compound	space group	case	functional	remark	result	measured
YCa3	P4/mmm	-	HSE06	-	calculated bandgap 0.00 eV	-
ordered NiIrGe0.5Si0.5	P4/mmm	-	MACE-MPA-0 (machine-learned potential)	-	minimum optical phonon frequency ω_min at the Γ point (imaginary modes negative) 50.36 cm-1	-
monoclinic TaInO4	-	under biaxial strain of -1% in the (001) plane	HSE06+BSE	-	binding energy of the lowest Q = 0 exciton 0.529 eV; real part of the complex refractive index at 589 nm with excitonic effects 2.232	-
Ru3NbO8	C2/m	at 10 gigapascals	r²SCAN	-	d_max from Nb to its first coordination shell 1.980 angstrom; (V − V0)/V0 -3.414 %	-
MnGe	P6/mmm	ferromagnetic	PBEsol	-	electronic DOS in a window of about ±0.4 eV centered on the Fermi energy 0.750 states/eV per atom; spin polarization near EF 24.66 %; maximum spin magnetic moment on a single atom 1.908 Bohr magnetons	MnGe (B20, P213): ordered moment = 1.81 μB (for Mn, neutron powder diffraction)
Ni3Mo	Pm-3n	-	PBEsol	-	ΔEf -0.06 eV atom⁻¹	-
NiLa2P	Pnma	-	r²SCAN	-	incompressibility 67 GPa	-
Y2PdMn3Sn4	P-4m2	-	HSE12	-	volume per atom 23.5 A^3/atom	-
Ni5In2	Cccm	-3% biaxial strain in the (001) plane	r²SCAN	-	unit cell dimension a 6.089 angstrom; b-axis lattice constant 10.85 angstrom; c-axis lattice parameter 5.487 angstrom; ρ_calc 9.588 g/cm³; mean nearest-neighbour (NN) spacing 2.438 angstrom; minimum distance from In to its nearest neighbors 2.560 angstrom	-
CuCo4Ta3	Pmmm	-	MACE-MPA-0 (machine-learned potential)	without LO-TO splitting	highest optical phonon frequency at Γ 236 cm-1	-
NbHfS4	P-3m1	uniaxial [1-100] strain of +1.6%	HISS	-	electronic DOS in a window of about ±0.4 eV centered on the Fermi energy 0.281 states/eV per atom	-
FeTa4P	P4/mcc	under biaxial strain of -1.2% in the (001) plane	r²SCAN	-	(001) out-of-plane strain 1.008 %	-
Ir2FeW	P4/mmm	-	r²SCAN	-	ΔEf -0.08 eV atom⁻¹	-
ordered Mg0.4Zn0.6Se	Imm2	-	r²SCAN	-	volume per atom 24.1 A^3/atom	-
PbCsCO3F	P-6m2	-	GW (G₀W₀@HSE06)	-	calculated bandgap 5.81 eV	band gap = 4.1 eV (experimental value quoted from Tran et al. 2014)
Sn6AuCu	R-3	-	SevenNet-0 (machine-learned potential)	-	minimum optical phonon frequency ω_min at the Γ point (imaginary modes negative) 39.33 cm-1	-
WTi	Cmmm	-	MACE-MPA-0 (machine-learned potential)	-	volume per atom 16.1 A^3/atom	-
TiMg6S8	Fm-3m	-	HSE06	-	calculated direct band gap 2.446 eV; 50th-percentile optical transition energy 7.391 eV	-
Sn4HfSe10	P-3m1	under biaxial strain of -0.75% in the (0001) plane	rev-vdW-DF2	-	harmonic mean of the directional hole effective masses 0.684 m_e; energy relative to the unstrained structure 1.124 meV/atom; average in-plane stress (tensile positive) -0.904 GPa	-
CuGeF4	C2/c	at 6 gigapascals	HSE06	-	magnetization M 0.17 μB per atom	-
Sn3Co7	C2/m	-	HSE06	-	electronic DOS in a window of about ±0.2 eV centered on the Fermi energy 0.214 states/eV per atom; spin polarization near EF -0.34 %; maximum spin magnetic moment on a single atom 1.843 Bohr magnetons	-
CsBrCl2	P63/mmc	+3% biaxial strain in the (0001) plane	HSE06	-	unit cell dimension a 5.880 angstrom; c-axis lattice parameter 14.25 angstrom; ρ_calc 2.207 g/cm³; mean nearest-neighbour (NN) spacing 2.689 angstrom; minimum distance from Br to its nearest neighbors 2.388 angstrom; d_max from Br to its first coordination shell 2.388 angstrom	-
AgH2OCl	Pmma	-	HSE06	doubtful: it relaxed to a cell whose proportions differ from the given one's by over 8%	ΔEf -0.82 eV atom⁻¹	-
Na2SiSe3	Cmc21	-	PBEsol	-	incompressibility 25 GPa	-
hexagonal close-packed Ti	-	under biaxial strain of +0.5% in the (11-20) plane	PET-OMat-S (machine-learned potential)	-	volume per atom 17.4 A^3/atom	unstrained Ti (P63/mmc): volume = 17.66 Å³/atom (diffraction)
NiCoSi	P63/mmc	-	r²SCAN	-	volume per atom 10.5 A^3/atom	-
ilmenite-type SnCaO3	-	-4.5% biaxial (0001) strain at constant perpendicular cell length	HSE06	-	calculated bandgap 5.60 eV	unstrained SnCaO3 (R-3): band gap = 4.4 eV (powder, optical absorption)
Nb6MnMg	Pm-3	-0.8% uniaxial strain along [111]	r²SCAN	-	volume per atom 17.1 A^3/atom	-
CuK2C2O6	Fdd2	at 9 gigapascals	GW (G₀W₀@r²SCAN)	-	calculated bandgap 4.72 eV	-
PbSnSSe	Pmmn	-	PET-OMat-S (machine-learned potential)	-	volume per atom 27.5 A^3/atom	-
V2MgO4	Fd-3m	using the MgCo2O4 cell parameters	PBEsol+DMFT	-	largest screened d-shell local moment in the paramagnetic phase 1.656 Bohr magnetons; maximum equal-time d-shell moment 2.056 Bohr magnetons; quasiparticle mass renormalisation 6.582	-
RuPrNaH6	F-43m	-	SevenNet-0 (machine-learned potential)	-	polycrystalline shear modulus in the Voigt-Reuss-Hill approximation 21.95 GPa; Hill Young's modulus EH 58.10 GPa; elastic tensor component C11 81.48 GPa; elastic tensor component C12 41.52 GPa; elastic tensor component C44 23.37 GPa; Poisson's ratio (Hill) 0.323	-